First-principles data

Q: What does r2SCAN+rVV10 give for Sc2InN (P63/mmc)?
A: The volume per atom is 17.0 Å³/atom.

Task: estimate the DFT-r2SCAN result for ThNi4Ge12 (Im-3).
Answer: crystal density 7.68 g/cm3, formation energy ΔEcp relative to the most competing phases 95 meV/atom, cohesive energy of the solid 4.37 eV/atom and electronic DOS g(EF) 0.47 per eV per atom

When H2O (ice, P63/mmc) is measured, the optical gap is 7.4 eV (ultraviolet absorption edge).
Q: What does DFT-HSE06 give for ice VIII (water)?
A: The calculated Eg^dir is 7.54 eV.

Q: What does r2SCAN+rVV10 give for K3AsI (P63/mmc)?
A: The maximum local moment m_max is 0.13 μ_B, the Js is 0.00 T, the absolute spin polarisation at the Fermi level is 0.0 % and the energetic preference for ferromagnetism over the lowest-lying alternative ordering is -14 meV per magnetic atom.

Task: estimate the r2SCAN+rVV10, from the optical spectrum result for NaB2N2 (Pmc21).
Answer: plasma frequency of the conduction electrons 3.37 eV

Q: What does a learned potential, Reuss's bound at 300 K, on a structure that the potential relaxed and DFT didn't give for Cu4PS (P4/mmm)?
A: The MLIP-predicted bulk modulus (Reuss average) at room temperature is 98.4 GPa.

When SrPt5 (P6/mmm) is measured, the volume is 18.35 Å³/atom (diffraction).
Q: What does DFT-r2SCAN give for CaCu5-type SrPt5?
A: The volume per atom is 18.8 Å³/atom.

Task: estimate the DFT-r2SCAN result for MgPd2Ag (Fm-3m).
Answer: crystal density 9.04 g/cm3, cohesive energy of the solid 3.63 eV/atom and electronic DOS g(EF) 0.169 per eV per atom

Q: What does r2SCAN+rVV10 give for RbInBr2 (P4/nmm)?
A: The magnetization M is 0.00 Bohr magnetons per atom.

Q: What does r2SCAN+U give for Ca2CrSbO6 (P21/c)?
A: The formation energy is -2.64 eV/atom.

Q: What does DFT-r2SCAN give for Cs2TlInF6 (Fm-3m)?
A: The crystal density is 5.49 g/cm3, the formation energy ΔEcp relative to the most competing phases is -8 meV/atom and the cohesive energy of the solid is 3.88 eV/atom.

Task: estimate the DFT-r2SCAN result for Cs2Y2W3O13 (P63/mmc) (remark: without LO-TO splitting).
Answer: highest optical phonon frequency at Γ 1001 cm-1

Q: What does PET-OMat, anharmonic (SCPH), on a structure that the potential relaxed and DFT didn't give for KBa3SnBi (Pmc21) (temperature: 600)?
A: The lowest static phonon frequency in the supercell at 600 K (SCPH, machine-learned potential) is 13 cm-1, the static-limit frequency of the lowest-lying mode that doubles the unit cell, from SCPH at 600 K with a machine-learned force field is 13 cm-1, the static frequency of the lowest Γ-point optical phonon at 600 K from SCPH with a machine-learned potential is 31 cm-1, the anharmonicity measure σ including zero-point motion at 600 K from SCPH with a machine-learned potential is 0.41, the V(600 K) from SCPH with an ML potential is 47.72 Å³/atom and the F_vib(600 K, SCPH, MLIP) is -295.9 meV/atom.

Q: What does DFT-r2SCAN give for SrTa2S4 (Pmm2)?
A: The volume per atom is 20.9 Å³/atom.

Task: estimate the DFT-HSE06 result for Pd2GeSiSe2 (Pc).
Answer: calculated Eg^dir 0.73 eV

Task: estimate the r2SCAN+rVV10 result for TeCl (C2/m) (remark: without LO-TO splitting).
Answer: highest optical phonon frequency at Γ 299 cm-1

Q: What does DFT-r2SCAN give for NaBa2Nb3O10 (I-4m2)?
A: The high-frequency relative permittivity is 4.29, the frequency of the lowest-lying optical mode is 56 cm-1 and the max. Gamma-point phonon frequency (incl. LO/TO splitting) is 954 cm-1.

Q: What does DFT-r2SCAN give for Li2PtP (P63/mmc)?
A: The crystal density is 6.91 g/cm3, the formation energy ΔEcp relative to the most competing phases is 15 meV/atom, the cohesive energy of the solid is 3.85 eV/atom and the electronic DOS g(EF) is 0.33 per eV per atom.

Q: What does a learned potential, harmonic, on a structure that the potential relaxed and DFT didn't give for YPd5Be2 (I4/mmm) (element: Be)?
A: The lowest Γ-point optical phonon frequency from a machine-learned potential (negative if imaginary) is 86 cm-1, the ML-potential frequency of the top Gamma-point phonon excluding the LO shift is 412 cm-1, the MLIP-predicted frequency of the softest cell-doubling mode (negative for an unstable mode) is 51 cm-1, the largest imaginary phonon frequency from a machine-learning potential (given as negative, 0 if none) is 0 cm-1, the maximum phonon frequency (machine-learning potential) is 423 cm-1 and the MLIP-predicted mean phonon wavenumber is 200 cm-1.

Q: What does DFT-r2SCAN give for cubic niobium carbide?
A: The solar absorption efficiency of a flat surface is 38 %, the plasmonic figure of merit −ε′/ε″ at 633 nm is 0.20, the reflectance (633 nm) is 47 %, the visible light transmittance of a film 10 nm thick is 41 %, the absolute reflectance anisotropy between polarizations at 633 nm is 0 points and the ratio of the two largest principal plasma energies (smaller/larger) is 1.

Task: estimate the DFT (LDA) result for YZnAl (P-3m1).
Answer: crystal density 5.14 g/cm3 and electronic DOS g(EF) 0.47 per eV per atom

Q: What does DFT-r2SCAN give for InTiS2 (R-3m)?
A: The formation energy is -1.19 eV/atom.

Q: What does DFT-r2SCAN give for Na6ZnGe2 (C2/m)?
A: The formation energy is -0.15 eV/atom.

Task: estimate the vdW-DF3-opt2 result for 1T''-niobium ditelluride.
Answer: formation energy -0.46 eV/atom

Q: What does r2SCAN with spin-orbit coupling give for CsBrO3 (R3m)?
A: The valley splitting energy at the top of the valence band with the r2SCAN meta-GGA is 0.000 meV.

Task: estimate the DFT-PBEsol result for K2Pb2S3 (I213).
Answer: formation energy -0.77 eV/atom

Task: estimate the r2SCAN+rVV10 result for KICl2 (potassium dichloroiodate) (Pbca).
Answer: formation energy ΔEcp relative to the most competing phases 22 meV/atom

Q: What does BSE on r2SCAN give for (NO)(ClF2) (Cm)?
A: The O K-edge XLD is 14.523 Mb and the BSE depth of the lowest-energy O K-edge XAS peak below the CBM is 3.9 eV.

Q: What does r2SCAN+rVV10 give for LiBe2F5 (P21)?
A: The magnetization M is 0.00 Bohr magnetons per atom.

Task: estimate the DFT-PBE result for In6Te2Se7 (P31m) (remark: or more).
Answer: hole effective mass in the heaviest direction 50 m_0

Task: estimate the DFT-r2SCAN result for Li8Ba (P-3m1).
Answer: magnetization M 0.08 Bohr magnetons per atom

Q: What does rev-vdW-DF2 give for BaNb2O6 (P-31m)?
A: The formation energy is -3.02 eV/atom.